First-principles data

| compound | symmetry | system | method | remark | result | measured |
|---|---|---|---|---|---|---|
| B7N4P3 | I-4m2 | at 4.5 GPa | PET-OMAD-S (machine-learned potential) | - | atomic volume 7.9 Å3/atom | - |
| CaGeF6 | R-3 | - | HSE06 | - | calculated Eg 8.98 eV | - |
| Sc2Zn3Ge | R-3m | - | HSE06 | - | density of states within about 0.2 eV of the Fermi energy 0.441 states/eV per atom; arithmetic mean of the Voigt and Reuss shear moduli 46.79 GPa; Hill-averaged Young's modulus 117.9 GPa; c11 163.8 GPa; c12 53.79 GPa; c13 63.93 GPa | - |
| MoW3N4 | Amm2 | - | r2SCAN | - | density of states within about 0.2 eV of the Fermi energy 0.496 states/eV per atom | - |
| Tl2Sn2S3 | C2/m | - | PBEsol | - | arithmetic mean of the Voigt and Reuss shear moduli 16.74 GPa; Hill-averaged Young's modulus 42.65 GPa; highest zone-center phonon frequency of the computed cell 253.3 cm⁻¹; Hill-averaged Poisson ratio 0.274; vL (polycrystal) 2.804 km s⁻¹; S-wave velocity of the polycrystalline material 1.565 km s⁻¹ | - |
| GeSi7C2 | R3m | -3% biaxial strain in the (0001) plane | PET-MAD-S 1.6 (machine-learned potential) | - | lowest zone-center optical phonon frequency (negative if imaginary) 80.28 cm⁻¹ | - |
| Cs2Rb2NaAg3S4 | Fmm2 | - | r²SCAN+D3(BJ)-ATM | doubtful: it includes the strain energy of another functional's geometry | ΔHf -0.93 eV atom⁻¹ | - |
| TiSi3C4 | P3m1 | - | PBEsol | - | Debye temperature ΘD from the average sound velocity 766.8 K | - |
| Na2AsF5 | I4mm | - | rSCAN | - | ΔHf -2.51 eV atom⁻¹ | - |
| Li2CN2 | R-3m | - | HSE06 | - | calculated Eg (direct) 5.568 eV | - |
| CaGeAs2 | I-42d | - | r2SCAN | - | CBM effective mass 0.43 m_e | - |
| Pd7Ga | Fm-3m | - | rev-vdW-DF2 | doubtful: it includes the strain energy of another functional's geometry | ΔHf -0.22 eV atom⁻¹ | - |
| 4H-SnS2 | - | - | GW (G0W0@PBE) | - | calculated Eg 2.10 eV | band gap 2.22 eV (4-layer polytype, optical absorption) |
| LaGaSe2 | P21 | - | HSE06 | - | CBM effective mass 0.35 m_e | - |
| Ba2Hg3Ga | Pmm2 | on the lattice of Ba2Ag3Ga | r2SCAN | doubtful | density of states within about 0.2 eV of the Fermi energy 0.685 states/eV per atom | - |
| RbKAlF5 | Pmmm | - | r2SCAN | - | CBM effective mass 0.64 m_e | - |
| Ru5Pt3 | Amm2 | - | PBEsol | - | Debye temperature ΘD from the average sound velocity 392.1 K | - |
| VAgAl2 | P4/mmm | - | rMS-RPBEl | - | density of states within about 0.2 eV of the Fermi energy 0.340 states/eV per atom | - |
| Sn2GeSi | R3m | +3% biaxial strain in (0001), no Poisson relaxation | r2SCAN | - | mean distance to the closest neighbouring atom 2.655 Å; minimum first-shell coordination distance d_min of Si 2.631 Å; maximum distance from Si to its first-shell neighbors 2.682 Å | - |
| BaZn2GeSi | I4mm | - | r2SCAN | - | calculated Eg 0.00 eV | - |
| TiIr7 | Fm-3m | - | LDA | - | ΔHf -0.39 eV atom⁻¹ | - |
| TaMoGe2Si2 | Amm2 | - | AM05 | doubtful: it includes the strain energy of another functional's geometry | ΔHf -0.39 eV atom⁻¹ | - |
| LaTiBiO6 | P312 | - | PBEsol | - | ΔHf -2.38 eV atom⁻¹ | - |
| CaIrSn3 | I4mm | - | r²SCAN+SOC | - | ΔHf -0.41 eV atom⁻¹ | - |